DFT results

Compound & Space group & Theory & Result & measured \\
\hline
TaO2I & Cmcm & r2SCAN & E_f -2.35 eV atom⁻¹ & - \\
CaIr2H4 & I41/a & r2SCAN & total magnetic moment per atom 0.00 μB per atom & - \\
NaCl-type samarium bismuthide & - & PBEsol & f → unoccupied band transition energy within Hubbard-I 6.4 eV & - \\
Ti3FeB5 & No. 38 & r2SCAN & cell volume per atom 9.3 Å3/atom & - \\
RbInO2 & No. 166 & r2SCAN & mass density 6.22 g/cc; crystal binding energy relative to isolated atoms 3.94 eV atom⁻¹ & - \\
Mn5Pt3Sb4 & No. 215 & PBE & largest local moment 3.69 μ_B; magnetization 0.65 T; abs((N_↑ − N_↓)/(N_↑ + N_↓)) at E_F 91 % & - \\
RaMgAcTaO6 & No. 166 & r2SCAN & cell volume per atom 13.6 Å3/atom & - \\
vanadium(II) fluoride (VF2) & No. 61 & r²SCAN+U+rVV10 & cell volume per atom 12.7 Å3/atom & VF2 (P42/mnm): volume 12.44 Å³/atom (diffraction) \\
cadmium hydroxychloride (Cd(OH)Cl) & No. 186 & r²SCAN+rVV10 & total magnetic moment per atom 0.00 μB per atom & - \\
InAl5Se8 & No. 5 & HSEsol & calculated E_g^dir 3.03 eV; mass density 4.15 g/cc; ΔE vs. competing phases 46 meV per atom & - \\
MgHgF4 & Cmmm & r2SCAN & mass density 6.07 g/cc; ΔE vs. competing phases 74 meV per atom; crystal binding energy relative to isolated atoms 3.60 eV atom⁻¹ & - \\
CsBaPoF & No. 129 & HSE06 & calculated E_g^dir 1.74 eV & - \\